| crystal | space group | system | theory | remark | result | measured |
|---|---|---|---|---|---|---|
| low-temperature 4H-SrMnO3 | - | under biaxial strain of +3% in the (001) plane, other dimensions fixed | DFT (PBEsol) | not the ground state | largest spin moment on one atom 2.687 μB; mean in-plane stress, positive in tension 7.967 GPa | unstrained SrMnO3 (4-layer polytype, C2221): ordered moment 2.27 μB (for Mn, neutron powder diffraction) |
| SrCa2Fe2O5 | Immm | - | PBE+U | - | largest spin moment on one atom 3.680 μB | - |
| K2MnF6 | Fm-3m | on the lattice of Rb2MnF6 | DFT (r2SCAN) | - | largest spin moment on one atom 2.790 μB | - |
| rhombohedral Li2MnV3O8 | R3m | - | WC | - | largest spin moment on one atom 3.640 μB | - |
| cubic perovskite RbMnF3 | Pm-3m | uniaxial [110] strain of +2% | DFT (r2SCAN) | - | largest spin moment on one atom 4.550 μB | - |
| tetragonal Pb2RuSnO6 | P4/mmm | - | hybrid DFT (HSE06) | - | largest spin moment on one atom 1.136 μB | - |
| cubic NaNi2 | Fd-3m | - | DFT (r2SCAN) | doubtful | largest spin moment on one atom 0.746 μB; Poisson's ratio (Hill average) 0.264; longitudinal speed of sound in a polycrystal 5.092 km/s; transverse speed of sound in a polycrystal 2.883 km/s; elastic Debye temperature 396.0 K | - |
| Na3Fe3MnO8 | R-3m | - | DFT (r2SCAN) | - | largest spin moment on one atom 4.120 μB | - |
| Li2CoCl4 | Cmmm | +1.5% uniaxial strain along [010], other dimensions held | DFT (PBE) | - | largest spin moment on one atom 2.446 μB | Li2CoCl4 (Cmmm): ordered moment 2.19 μB (for Co, in a crystal that orders only below 7 K, at 3.5 K, by neutron diffraction, on a powder) |
| KCoF3 | P4/mmm | - | hybrid DFT (HSE06) | - | largest spin moment on one atom 2.784 μB | ordered moment 3.33 μB (powder, for Co, neutron diffraction) |
| orthorhombic Bi2CoAlO6 | Pmm2 | -2.4% equibiaxial strain in (001) | SCAN | not the ground state | largest spin moment on one atom 2.977 μB | - |
| tetragonal Ba2FeNbO6 | P4/mmm | P4/mmm ordering, 67% unlike pairs | hybrid DFT (HSE06) | - | largest spin moment on one atom 4.234 μB | - |
| monoclinic Cr2P2VO8 | P2_1/c | - | PBE+U | - | largest spin moment on one atom 3.750 μB | - |
| Co2Te3O8 | C2/c | - | PBE+U | - | largest spin moment on one atom 2.720 μB | - |
| orthorhombic HfCo2Al2 | Pbcm | - | DFT (PBE) | - | largest spin moment on one atom 0.680 μB | - |
| NaCuMnF6 | P42nm | - | PBE+U | - | largest spin moment on one atom 3.890 μB | - |
| Eu3CeO4 | Amm2 | at 15 GPa | hybrid DFT (HSE06) | - | largest spin moment on one atom 6.531 μB | - |
| Fe7P6As | Cmc21 | - | DFT (PBE) | - | largest spin moment on one atom 0.790 μB | - |
| K2MnFeF6 | P21/m | - | DFT (r2SCAN) | - | largest spin moment on one atom 4.580 μB | - |
| tetragonal Na6MnO5 | I4mm | - | PBE+U | - | largest spin moment on one atom 3.180 μB | - |
| rutile NiF2 | - | under biaxial strain of +2.4% in the (001) plane, other dimensions fixed | DFT (PBEsol) | - | largest spin moment on one atom 1.626 μB; mean in-plane stress, positive in tension 5.532 GPa | unstrained NiF2 (rutile, P42/mnm): ordered moment 2 μB (for Ni) |
| Ruddlesden-Popper Sr2MnO4 | - | strained +1.12% in shear between [100] and [001] | DFT-LDA | - | largest spin moment on one atom 2.398 μB; energy relative to the unstrained cell 0.347 meV/atom; shear stress 0.827 GPa | unstrained Sr2MnO4 (K2NiF4 type, I4/mmm): ordered moment 2.42 μB (for Mn, along c, neutron diffraction) |
| monoclinic CdV3PbO9 | Cc | - | PBE+U | - | largest spin moment on one atom 1.030 μB | - |
| VS2 | - | two-dimensional (2D) nanosheet, biaxially strained in plane by -1.2% | hybrid DFT (HSE06) | doubtful | largest spin moment on one atom 0.935 μB | - |